[DFT (LDA)] tetragonal ordered Sn0.5Si0.5S2 (I-4): bulk modulus = 24 GPa
[DFT-PBEsol] Ti4W5 (P-3m1): bulk modulus = 205 GPa
[DFT-PBEsol] cubic AgTeF6 (Fm-3m): bulk modulus = 46 GPa
[MACE-MPA-0 (machine-learned potential)] Pd2P4SO11 (P2): bulk modulus = 32 GPa
[DFT-PBEsol] rhombohedral BeZn3STe3 (R3m): bulk modulus = 57 GPa
[DFT-PBEsol] trigonal ordered Ga1.5Al1.5N2As (P3m1): bulk modulus = 110 GPa
[HISS] trigonal Pt3Hg2 (P-3m1): bulk modulus = 178 GPa
[DFT-PBEsol] rhombohedral ordered ZnSe0.4Te0.6 (R3m): bulk modulus = 55 GPa
[rVV10] monoclinic ZrNbSe2Te2 (P2/m): bulk modulus = 35 GPa
[PET-OMat-S (machine-learned potential)] tetragonal IrCuGa4 (I422): bulk modulus = 111 GPa
[SevenNet-0 (machine-learned potential)] tetragonal CaTi2Au3 (P4/mmm): bulk modulus = 90 GPa
[DFT-PBEsol] RbScC2S5O (P1): bulk modulus = 22 GPa
[DFT-r2SCAN] cubic PdPt3Al8 (Pm-3m): bulk modulus = 138 GPa
[PET-OMat-S (machine-learned potential)] orthorhombic LuMoN3 (Ama2): bulk modulus = 137 GPa
[DFT-PBEsol] InAl4P5 (Imm2): bulk modulus = 83 GPa
[PET-MAD-S 1.6 (machine-learned potential)] tetragonal ordered In0.2Al0.8P0.6As0.4 (I-4m2): bulk modulus = 72 GPa
[DFT-PBEsol] monoclinic Nb2TaMo (C2/m): bulk modulus = 211 GPa
[PET-OMat-S (machine-learned potential)] cubic Ir7Cu (Fm-3m): bulk modulus = 299 GPa
[PET-OMAD-S (machine-learned potential)] cubic NbWMo2 (F-43m): bulk modulus = 242 GPa
[PET-OMAD-S (machine-learned potential)] AgSbO3 (C2/m): bulk modulus = 91 GPa
[DFT-PBEsol] orthorhombic Ti3NbCN3 (Pmm2): bulk modulus = 300 GPa
[HISS+SOC] trigonal TlCdRhCl6 (P312): bulk modulus = 21 GPa
[DFT-PBEsol] tetragonal HfMoCu (P4/nmm): bulk modulus = 180 GPa
[DFT-HSE06] TaAu (Cmme): bulk modulus = 183 GPa
[PET-OMat-S (machine-learned potential)] rhombohedral Ca2Rh3Ni (R-3m): bulk modulus = 114 GPa
[SevenNet-l3i5 (machine-learned potential)] orthorhombic ZrPd3Au2 (Cmmm): bulk modulus = 138 GPa
[PET-OMat-S (machine-learned potential)] hexagonal ZnWN2 (P63mc): bulk modulus = 254 GPa
[PET-MAD-S 1.6+D3(BJ) (machine-learned potential)] monoclinic AuCuGa2TeSe3 (Cm): bulk modulus = 60 GPa
[rVV10] Sn3TeS2Se3 (P3m1): bulk modulus = 33 GPa
[DFT-PBEsol] Mg4Pd3AuAl2 (C2): bulk modulus = 91 GPa
[DFT-r2SCAN] monoclinic CuGaO2 (C2/m): bulk modulus = 174 GPa [experiment: CuGaO2 (delafossite, R-3m): bulk modulus = 202 GPa (powder)]
[HISS] AgYScAl (F-43m): bulk modulus = 76 GPa